FLuTe [R-3m, No. 166] by DFT (r2SCAN) -> frequency of the lowest Γ-point optical mode (negative values denote imaginary frequencies) 23.91 cm⁻¹
Hf6O [P-31m, No. 162] by DFT (r2SCAN) -> mean atomic volume 19.3 Å³ per atom
NiPS [P3m1] by BEEF-vdW -> average DOS within approximately ±0.2 eV of the Fermi level 0.354 states/eV per atom, mean Fermi velocity ⟨vF⟩ 6.001 10⁵ m/s
wolframite-type ScTaO4 [P2/c] by SOGGA -> mean atomic volume 11.5 Å³ per atom
Pb2GeSSe5 [P3m1] by DFT (LDA) -> mean atomic volume 22.8 Å³ per atom
AlO3Ti [R-3, No. 148] by DFT (PBEsol) -> frequency of the lowest Γ-point optical mode (negative values denote imaginary frequencies) 56.21 cm⁻¹
GeMg2PtSr [I4mm, No. 107] by hybrid DFT (HSE06) -> mean atomic volume 22.6 Å³ per atom
La3S6Y [P3m1, No. 156] by DFT (PBEsol) -> low-frequency dielectric constant 19.5
F6FrPt [R-3m, No. 166] by PET-MAD-S 1.6 (machine-learned potential) (remark: doubtful: it relaxed to a cell whose proportions differ from the given one's by over 8%) -> frequency of the lowest Γ-point optical mode (negative values denote imaginary frequencies) 63.18 cm⁻¹
CuInTe2 [R3m] by TPSS (remark: doubtful: it includes the strain energy of another functional's geometry) -> formation enthalpy -0.16 eV/atom; vs experiment: CuInTe2 (I-42d): formation enthalpy = -107.1 kJ/mol, or -0.2775 eV/atom
AgCuSe4SiZn [I-4, No. 82], under biaxial strain of +1% in the (100) plane, other dimensions fixed by DFT (r2SCAN) -> frequency of the lowest Γ-point optical mode (negative values denote imaginary frequencies) 48.91 cm⁻¹
AgCoTe4 [P2/m, No. 10], at 1 GPa by r2SCAN+SOC -> mean atomic volume 25.3 Å³ per atom
At2Zn [P4_2/nmc, No. 137] by PET-MAD-S 1.6+D3(BJ) (machine-learned potential) -> formation enthalpy -0.67 eV/atom
GeI6ScTl [P312, No. 149] by MGGAC -> hole effective mass (harmonic mean over directions) 2.213 mₑ
NiRhAl2 [R3m] by PET-OMat-S (machine-learned potential) -> mean atomic volume 13.8 Å³ per atom
titanium dioxide-II [Pbcn, No. 60], ε_biax = -1% in the (001) plane by DFT (r2SCAN) -> frequency of the lowest Γ-point optical mode (negative values denote imaginary frequencies) 153.2 cm⁻¹, one-third of the trace of the high-frequency dielectric tensor 6.725, static refractive index n(0) averaged over directions 2.593; vs experiment: unstrained TiO2 (phase not stated): refractive index = 2.853 (single crystal, at 435.8 nm, 298 K); unstrained TiO2 (rutile, P42/mnm): electronic permittivity = 7.3 (square of refractive index)
BaAgZn2Ga [Imm2] by DFT (r2SCAN) -> cell parameter a 4.684 Å, b-axis length 4.756 Å, unit-cell edge length c 10.15 Å, ρ_calc 6.546 g/cm³, mean nearest-neighbour (NN) spacing 2.785 Å, smallest first-neighbour distance of silver 2.657 Å
L10 CoPt [P4/mmm, No. 123] by optB86b-vdW -> net magnetic moment μ 1.10 Bohr magnetons per atom; vs experiment: net moment = 1.2 μB/atom
AlIrLi2O4 [P2/m, No. 10], ε_biax = -2% in the (100) plane by DFT (LDA) -> calculated band gap 1.04 eV
SnCSi [P3m1] by DFT (r2SCAN) -> frequency of the lowest Γ-point optical mode (negative values denote imaginary frequencies) 54.34 cm⁻¹
La2O6SnSr [R-3, No. 148], under uniaxial strain of -1.5% in the [11-20] direction by r2SCAN+SOC -> strain energy per atom 1.623 meV per atom, uniaxial stress σ (positive in tension) -2.186 GPa
As4O7 [P-1, No. 2] by DFT (LDA) (remark: doubtful: it includes the strain energy of another functional's geometry) -> formation enthalpy -1.22 eV/atom
AuPt3 [P4/mmm, No. 123] by r2SCAN+rVV10 -> mean atomic volume 15.6 Å³ per atom
FePtNi [I4mm], +2.4% biaxial strain in the (110) plane, other dimensions held by PET-OMat-S (machine-learned potential) (remark: without LO-TO splitting) -> ω_max(Γ) 238 cm⁻¹
MgScZn4 [Pmmm] by PET-OMat-S (machine-learned potential) (remark: without LO-TO splitting) -> ω_max(Γ) 230 cm⁻¹
TiSi3C4 [P3m1] by MS-B86bl -> mean atomic volume 11.2 Å³ per atom
C3Cd2N6Zn [C2/m, No. 12], ε_biax = +1% in the (010) plane by DD-RSH-CAM -> calculated band gap 4.63 eV
NiSbO2 [C2221], +3% uniaxial strain along [100] by DFT (r2SCAN) -> mean atomic volume 13.8 Å³ per atom
C2F6O6Se2Zn [R-3, No. 148] by DFT (LDA) (remark: doubtful: it includes the strain energy of another functional's geometry) -> formation enthalpy -1.31 eV/atom
IrRbTe2 [P-3m1, No. 164] by r2SCANh -> calculated Eg^dir 1.919 eV
GaN2Sc [P2/m, No. 10] by DFT (r2SCAN) -> ρ_calc 5.679 g/cm³, mean nearest-neighbour (NN) spacing 2.141 Å, cell parameter a 5.324 Å, b-axis length 3.098 Å, unit-cell edge length c 7.590 Å, lattice angle β of the conventional cell 91.02 deg
CaGa2O6Ti [R3, No. 146] by r2SCAN+D3(BJ)-ATM (remark: doubtful) -> electron band mass 3.30 mₑ